Computed values

| compound | space group | system | method | volume [Å³ per atom] | measured |
|---|---|---|---|---|---|
| BiSb7Te12 | R3m, No. 160 | (0001) in-plane biaxial strain of +1% | PBE+D3(BJ) | 32.0 | - |
| NiSi2 | Fm-3m | - | vdW-DF-cx | 13.4 | volume 13.17 Å³/atom (diffraction) |